DFT results

Q: What does SevenNet-l3i5 (machine-learned potential) give for Sc2ZnSi in P4/mmm (remark: without LO-TO splitting)?
A: The maximum zone-center phonon frequency (no LO-TO splitting) is 255 cm^-1.

Q: What does GGA-PBE give for antiperovskite MgCCo3 (spin-restricted)?
A: The unit-cell parameter a is 3.768 angstrom, the ρ_calc is 6.616 g cm⁻³ and the average nearest-neighbour interatomic distance is 2.040 angstrom.
Experiment gives MgCCo3 (Pm-3m) a = 3.802 Å (powder X-ray diffraction).

Q: What does GGA-PBE give for BePbAs2 in R3m?
A: The N(EF) is 0.113 states/eV per atom.

Task: estimate the GGA-PBE result for trigonal YGe2SbTe5 in P3m1 (remark: doubtful: it includes the strain energy of another functional's geometry).
Answer: formation enthalpy -0.45 eV per atom

Task: estimate the r²SCAN result for tetragonal CaCl2 in P42/mnm (at 6 gigapascals).
Answer: reciprocal of the direction-averaged inverse hole effective mass 1.821 mₑ

Task: estimate the LAK result for orthorhombic HfSi in Cmmm (lattice fixed to that of TiSi).
Answer: mean density of states in a window of roughly ±0.2 eV centred on EF 0.300 states/eV per atom and mean carrier speed at the Fermi energy 7.148 10⁵ m/s

Q: What does GGA-PBEsol give for orthorhombic TaW2 in Fmmm (-2.4% [001] uniaxial strain)?
A: The unit-cell parameter a is 3.204 angstrom, the b-axis length is 4.584 angstrom, the c lattice constant is 13.17 angstrom, the ρ_calc is 18.84 g cm⁻³, the average nearest-neighbour interatomic distance is 2.694 angstrom and the d_min(W–first shell) is 2.671 angstrom.

Q: What does r²SCAN give for rhombohedral Cd3Ni3B4O12 in R3?
A: The net magnetic moment μ is 0.09 μ_B/atom.

Q: What does GGA-PBE give for trigonal AlBN2 in P3m1 (+2.4% [0001] uniaxial strain)?
A: The volume is 8.5 Å3/atom.

Task: estimate the GGA-PBEsol result for alpha-Si3N4 ((0001) plane strained biaxially by -3.6%) (remark: without LO-TO splitting).
Answer: maximum zone-center phonon frequency (no LO-TO splitting) 1080 cm^-1
In the lab, unstrained Si3N4 (P31c) shows a highest zone-centre phonon of 1034 cm⁻¹ (powder, Raman spectroscopy at room temperature).

Q: What does PET-OMat-S (machine-learned potential) give for Ti3NbO8 in P2/m?
A: The volume is 11.1 Å3/atom.

Task: estimate the LDA result for CaMn2Sb2 in P-3m1 (at 6 GPa).
Answer: net magnetic moment μ 0.00 μ_B/atom